{"formula": "Pb4SnSe5", "sg": "C2/m", "case": "(110) surface, 8.1 Å film", "xc": "HSE06", "theoretical E_gap [eV]": 1.53}
{"formula": "monoclinic Sn₃Si₄C₃", "sg": "Cm, no. 8", "xc": "r2SCAN", "near-Fermi-level density of states (DOS, window half-width ≈ 0.4 eV) [states/eV per atom]": 0.181}
{"formula": "YAuO2", "sg": "P63/mmc", "case": "(10-10) surface, 9.2 Å film", "xc": "LDA", "theoretical E_gap [eV]": 2.66}
{"formula": "orthorhombic TiAu₂Zn₂", "sg": "Cmcm, no. 63", "xc": "PBEsol", "ΔH_f [eV atom⁻¹]": -0.31}
{"formula": "monoclinic BaCuAgO₂", "sg": "C2/c, no. 15", "xc": "MACE-MPA-0 (machine-learned potential)", "bulk modulus K [GPa]": 51}
{"formula": "Ge11Si", "sg": "P-4m2", "case": "neutral Ge vacancy (site 5 of 6), 48-atom cell, Ge-rich", "xc": "HSE06", "remark": "doubtful: it includes the strain energy of another functional's geometry", "formation energy [eV]": 3.06}
{"formula": "MgAl2Te4", "sg": "C2", "xc": "HSE06", "remark": "doubtful", "m_e* [m_0]": 0.28}
{"formula": "trigonal TaW₃Mo₂N₆", "sg": "P3m1, no. 156", "case": "Cr incorporated on the Mo sublattice (site 1 of 2), 25% Cr-doped", "xc": "GAM", "near-Fermi-level density of states (DOS, window half-width ≈ 0.4 eV) [states/eV per atom]": 0.623, "electron spin polarization in an energy window around E_F [%]": 3.93, "total spin moment per cell [μB]": 2.381, "largest atomic spin magnetic moment [μB]": 2.305}
{"formula": "orthorhombic PtAu₄Ag (010)", "sg": "Cmc2₁, no. 36", "case": "14.8 Å thick film", "xc": "HSE06", "electron work function [eV]": 4.97}
{"formula": "hexagonal TeO₃", "sg": "P6₃22, no. 182", "case": "Ta incorporated on the Te sublattice, sublattice concentration 1/12", "lab value": "undoped TeO3 (VF3-type rhombohedral (phase I, beta-TeO3), R-3c): band gap 3.25 eV (powder)", "xc": "PBEsol", "theoretical width of the largest electronic gap close to E_F [eV]": 0.472, "theoretical HOMO-LUMO energy gap ΔE_HL [eV]": 0.000}
{"formula": "PbMn2I6", "sg": "C2/m", "case": "sheet, 2 layers", "xc": "r2SCAN+D3(BJ)", "largest atomic spin magnetic moment [μB]": 4.651}
{"formula": "tetragonal FeIr₆Pt", "sg": "P4/mmm, no. 123", "case": "neutral Fe-site vacancy, 32-atom simulation cell", "xc": "r2SCAN", "average outward relaxation of the first-neighbor shell around the defect [Å]": -0.022, "maximum host-atom displacement [Å]": 0.030}
{"formula": "KNaZnSe2", "sg": "C2/c", "case": "(001) surface, 5.4 Å film", "xc": "HSE06", "ionization potential [eV]": 5.15}
{"formula": "tetragonal Hf₅NbRu₄", "sg": "P4/mmm, no. 123", "xc": "HSE06", "near-Fermi-level density of states (DOS, window half-width ≈ 0.2 eV) [states/eV per atom]": 0.345}
{"formula": "cubic TaCo₂", "sg": "Fd-3m, no. 227", "case": "Li incorporated on the Ta sublattice, sublattice concentration 1/8", "xc": "PBEsol", "remark": "doubtful", "total spin moment per cell [μB]": 6.015}
{"formula": "rhombohedral La₂CoRhO₆", "sg": "R-3, no. 148", "xc": "PBEsol", "remark": "without LO-TO splitting", "highest optical phonon frequency at Γ [cm-1]": 593}
{"formula": "In4BSb5", "sg": "Cm", "case": "neutral O interstitial, 30-atom cell", "xc": "HSE06", "near-Fermi-level density of states (DOS, window half-width ≈ 0.4 eV) [states/eV per atom]": 0.007}
{"formula": "Mg3AlB8", "sg": "P6/mmm", "case": "neutral Al-on-Mg antisite (site 1 of 2), 48-atom cell, from the pure elements", "xc": "PBEsol", "formation energy [eV]": -0.13}
{"formula": "monoclinic TiTaO₄", "sg": "P2₁/c, no. 14", "xc": "PBEsol", "polycrystalline longitudinal sound velocity [km s⁻¹]": 6.941, "S-wave velocity of the polycrystalline material [km s⁻¹]": 3.630, "Debye temperature from elastic wave velocities [K]": 541.7}
{"formula": "monoclinic YTaSe₄", "sg": "C2/c, no. 15", "xc": "PBEsol", "near-Fermi-level density of states (DOS, window half-width ≈ 0.4 eV) [states/eV per atom]": 0.105}
{"formula": "rhombohedral Ga₃AlN₂P₂ (11-20)", "sg": "R3m, no. 160", "case": "7.0 Å thick film", "xc": "r2SCAN+SOC", "remark": "doubtful: it includes the strain energy of another functional's geometry", "surface formation energy [J/m^2]": 0.57}
{"formula": "tetragonal Ca₂ZnNSb", "sg": "P4/mmm, no. 123", "case": "neutral Ca-site vacancy, 30-atom simulation cell", "xc": "MGGAC", "near-Fermi-level density of states (DOS, window half-width ≈ 0.4 eV) [states/eV per atom]": 0.181}
{"formula": "monoclinic Ga₄Al₂PAs₅", "sg": "Pm, no. 6", "case": "neutral Al-site vacancy (site 2 of 2), 24-atom simulation cell", "xc": "r2SCAN", "total spin moment per cell [μB]": 1.08, "largest atomic spin magnetic moment [μB]": 0.189}
{"formula": "TiHfTaSe6", "sg": "P3m1", "case": "neutral H interstitial, 36-atom cell", "xc": "r2SCAN+D3(BJ)", "near-Fermi-level density of states (DOS, window half-width ≈ 0.4 eV) [states/eV per atom]": 0.383}